## Ca3SbN (Pm-3m)
r²SCAN shifted to the HSE06 gap results
zero-frequency electronic refractive index: 2.85
electronic contribution to the dielectric constant: 8.11
n(589 nm): 3.13
direct optical absorption onset E_onset at 1 μm⁻¹: 1.12 eV
calculated optical absorption onset relative to Eg: 0.02 eV
direct optical absorption onset E_onset at 10 μm⁻¹: 2.45 eV

## LiAgCu2O2 (Ibam)
r²SCAN shifted to the HSE06 gap results
zero-frequency electronic refractive index: 2.54
electronic contribution to the dielectric constant: 6.46
n(589 nm): 2.85
birefringence Δn at long wavelengths: 0.084
birefringence Δn at 589 nm: 0.269
direct optical absorption onset E_onset at 1 μm⁻¹: 2.24 eV

## K2BiSbS4 (P2/m)
r²SCAN+rVV10 shifted to the HSE06 gap results
zero-frequency electronic refractive index: 2.82
electronic contribution to the dielectric constant: 7.93
n(589 nm): 3.21
birefringence Δn at long wavelengths: 0.282
birefringence Δn at 589 nm: 0.375
direct optical absorption onset E_onset at 1 μm⁻¹: 2.34 eV

## BaFe2S3 (Pm)
r²SCAN shifted to the HSE06 gap results
zero-frequency electronic refractive index: 2.64
electronic contribution to the dielectric constant: 6.97
n(589 nm): 3.47
birefringence Δn at long wavelengths: 0.400
birefringence Δn at 589 nm: 1.066
direct optical absorption onset E_onset at 1 μm⁻¹: 2.15 eV

## C12H12CdCl2N2O2 (P-1)
r²SCAN+rVV10 shifted to the HSE06 gap results
zero-frequency electronic refractive index: 1.85
electronic contribution to the dielectric constant: 3.44
n(589 nm): 1.91
birefringence Δn at long wavelengths: 0.379
birefringence Δn at 589 nm: 0.458
Abbe no.: 18

## KCeF4 (Pnma)
r²SCAN+U shifted to the HSE06 gap results
zero-frequency electronic refractive index: 1.50
electronic contribution to the dielectric constant: 2.24
n(589 nm): 1.50
birefringence Δn at long wavelengths: 0.013
birefringence Δn at 589 nm: 0.013
Abbe no.: 100

## C9H8MgN2O6 (Cc)
r²SCAN+rVV10 shifted to the HSE06 gap results
zero-frequency electronic refractive index: 1.75
electronic contribution to the dielectric constant: 3.07
n(589 nm): 1.80
birefringence Δn at long wavelengths: 0.313
birefringence Δn at 589 nm: 0.368
Abbe no.: 21

## Mn2Zr3S8 (C2/m)
r²SCAN shifted to the HSE06 gap results
zero-frequency electronic refractive index: 2.90
electronic contribution to the dielectric constant: 8.40
n(589 nm): 3.58
birefringence Δn at long wavelengths: 0.098
birefringence Δn at 589 nm: 0.246
direct optical absorption onset E_onset at 1 μm⁻¹: 1.80 eV

## FrLaZnSe3 (Cmcm)
r²SCAN+rVV10 shifted to the HSE06 gap results
zero-frequency electronic refractive index: 2.27
electronic contribution to the dielectric constant: 5.17
n(589 nm): 2.40
birefringence Δn at long wavelengths: 0.111
birefringence Δn at 589 nm: 0.140
Abbe no.: 12

## Cu2ZnSnS4 (P-42c)
r²SCAN shifted to the HSE06 gap results
zero-frequency electronic refractive index: 2.79
electronic contribution to the dielectric constant: 7.81
n(589 nm): 3.15
birefringence Δn at long wavelengths: 0.025
birefringence Δn at 589 nm: 0.065
direct optical absorption onset E_onset at 1 μm⁻¹: 1.34 eV
lab value: Cu2ZnSnS4 (I-4): refractive index 2.715 (at 400 nm, 300 K, spectroscopic ellipsometry); Cu2ZnSnS4 (I-4): electronic permittivity 7 (room-temperature ellipsometry)

## C11H11CdNO5 (P-1)
r²SCAN+rVV10 shifted to the HSE06 gap results
zero-frequency electronic refractive index: 1.70
electronic contribution to the dielectric constant: 2.89
n(589 nm): 1.74
birefringence Δn at long wavelengths: 0.203
birefringence Δn at 589 nm: 0.231
Abbe no.: 25

## Sr3Si8P14 (P21/c)
r²SCAN shifted to the HSE06 gap results
zero-frequency electronic refractive index: 3.01
electronic contribution to the dielectric constant: 9.07
n(589 nm): 3.49
birefringence Δn at long wavelengths: 0.082
birefringence Δn at 589 nm: 0.189
direct optical absorption onset E_onset at 1 μm⁻¹: 2.14 eV

## Cs2BaSnO4 (I-4)
r²SCAN+rVV10 shifted to the HSE06 gap results
zero-frequency electronic refractive index: 1.77
electronic contribution to the dielectric constant: 3.14
n(589 nm): 1.81
birefringence Δn at long wavelengths: 0.042
birefringence Δn at 589 nm: 0.045
Abbe no.: 33

## Rb2NaVI6 (C2/m)
r²SCAN+U+rVV10 shifted to the HSE06 gap results
zero-frequency electronic refractive index: 2.01
electronic contribution to the dielectric constant: 4.04
n(589 nm): 2.38
birefringence Δn at long wavelengths: 0.148
birefringence Δn at 589 nm: 0.758
direct optical absorption onset E_onset at 1 μm⁻¹: 1.98 eV

## Rb2KSnF8 (P2/m)
r²SCAN shifted to the HSE06 gap results
zero-frequency electronic refractive index: 1.40
electronic contribution to the dielectric constant: 1.97
n(589 nm): 1.41
birefringence Δn at long wavelengths: 0.105
birefringence Δn at 589 nm: 0.123
Abbe no.: 46

## C8H8Cl3N3O4S2 (P-1)
r²SCAN+rVV10 shifted to the HSE06 gap results
zero-frequency electronic refractive index: 1.77
electronic contribution to the dielectric constant: 3.14
n(589 nm): 1.81
birefringence Δn at long wavelengths: 0.274
birefringence Δn at 589 nm: 0.323
Abbe no.: 24

## Ni2In-type BaH2
r²SCAN shifted to the HSE06 gap results
zero-frequency electronic refractive index: 2.07
electronic contribution to the dielectric constant: 4.29
n(589 nm): 2.17
birefringence Δn at long wavelengths: 0.079
birefringence Δn at 589 nm: 0.099
Abbe no.: 14

## Tl2Hf(BO3)2 (R-3m)
r²SCAN+rVV10 shifted to the HSE06 gap results
zero-frequency electronic refractive index: 2.05
electronic contribution to the dielectric constant: 4.22
n(589 nm): 2.11
birefringence Δn at long wavelengths: 0.110
birefringence Δn at 589 nm: 0.122
Abbe no.: 25

## CsPbScI6 (P312)
r²SCAN shifted to the HSE06 gap + spin-orbit coupling results
zero-frequency electronic refractive index: 2.05
electronic contribution to the dielectric constant: 4.21
n(589 nm): 2.20
birefringence Δn at long wavelengths: 0.095
birefringence Δn at 589 nm: 0.154
Abbe no.: 8.1

## Hf2N2S (Immm)
r²SCAN shifted to the HSE06 gap results
zero-frequency electronic refractive index: 2.58
electronic contribution to the dielectric constant: 6.65
n(589 nm): 2.71
birefringence Δn at long wavelengths: 0.323
birefringence Δn at 589 nm: 0.398
Abbe no.: 15

## alpha-Ni2P2O7 (P21/c)
r²SCAN+U shifted to the HSE06 gap results
zero-frequency electronic refractive index: 1.72
electronic contribution to the dielectric constant: 2.96
n(589 nm): 1.74
birefringence Δn at long wavelengths: 0.040
birefringence Δn at 589 nm: 0.043
Abbe no.: 59

## RbCaBiBr6 (P312)
r²SCAN shifted to the HSE06 gap + spin-orbit coupling results
zero-frequency electronic refractive index: 1.93
electronic contribution to the dielectric constant: 3.72
n(589 nm): 2.04
birefringence Δn at long wavelengths: 0.018
birefringence Δn at 589 nm: 0.026
Abbe no.: 10

## K2SbF5 (P21/c)
r²SCAN shifted to the HSE06 gap results
zero-frequency electronic refractive index: 1.54
electronic contribution to the dielectric constant: 2.38
n(589 nm): 1.56
birefringence Δn at long wavelengths: 0.060
birefringence Δn at 589 nm: 0.067
Abbe no.: 42

## Ca2TaWO6 (R3)
r²SCAN+U shifted to the HSE06 gap results
zero-frequency electronic refractive index: 2.33
electronic contribution to the dielectric constant: 5.41
n(589 nm): 2.76
birefringence Δn at long wavelengths: 0.016
birefringence Δn at 589 nm: 0.085
direct optical absorption onset E_onset at 1 μm⁻¹: 2.16 eV

## BaMnPF (P4/nmm)
r²SCAN shifted to the HSE06 gap results
zero-frequency electronic refractive index: 2.56
electronic contribution to the dielectric constant: 6.54
n(589 nm): 2.98
birefringence Δn at long wavelengths: 0.341
birefringence Δn at 589 nm: 0.657
direct optical absorption onset E_onset at 1 μm⁻¹: 1.92 eV

## CrF5 (Pnma)
r²SCAN+U+rVV10 shifted to the HSE06 gap results
zero-frequency electronic refractive index: 1.73
electronic contribution to the dielectric constant: 2.99
n(589 nm): 1.78
birefringence Δn at long wavelengths: 0.158
birefringence Δn at 589 nm: 0.176
Abbe no.: 22

## NaGa3Te5 (R32)
r²SCAN+rVV10 shifted to the HSE06 gap results
zero-frequency electronic refractive index: 2.85
electronic contribution to the dielectric constant: 8.12
n(589 nm): 3.33
birefringence Δn at long wavelengths: 0.054
birefringence Δn at 589 nm: 0.012
direct optical absorption onset E_onset at 1 μm⁻¹: 2.04 eV

## InSnVF6 (P1)
r²SCAN+U+rVV10 shifted to the HSE06 gap results
zero-frequency electronic refractive index: 1.80
electronic contribution to the dielectric constant: 3.26
n(589 nm): 1.85
birefringence Δn at long wavelengths: 0.073
birefringence Δn at 589 nm: 0.082
Abbe no.: 21

## NaSrAs (P-62m)
r²SCAN+rVV10 shifted to the HSE06 gap results
zero-frequency electronic refractive index: 2.74
electronic contribution to the dielectric constant: 7.50
n(589 nm): 3.32
birefringence Δn at long wavelengths: 0.021
birefringence Δn at 589 nm: 0.007
direct optical absorption onset E_onset at 1 μm⁻¹: 1.76 eV

## TlAlMo2O8 (P-3m1)
r²SCAN shifted to the HSE06 gap results
zero-frequency electronic refractive index: 1.94
electronic contribution to the dielectric constant: 3.76
n(589 nm): 1.99
birefringence Δn at long wavelengths: 0.036
birefringence Δn at 589 nm: 0.036
Abbe no.: 28

## Pb2B5O9I (Pnn2)
r²SCAN shifted to the HSE06 gap + spin-orbit coupling results
zero-frequency electronic refractive index: 2.08
electronic contribution to the dielectric constant: 4.33
n(589 nm): 2.19
birefringence Δn at long wavelengths: 0.213
birefringence Δn at 589 nm: 0.306
Abbe no.: 12

## K3ScPu2O9 (P-3m1)
r²SCAN shifted to the HSE06 gap results
zero-frequency electronic refractive index: 2.22
electronic contribution to the dielectric constant: 4.93
n(589 nm): 2.37
birefringence Δn at long wavelengths: 0.053
birefringence Δn at 589 nm: 0.084
direct optical absorption onset E_onset at 1 μm⁻¹: 2.44 eV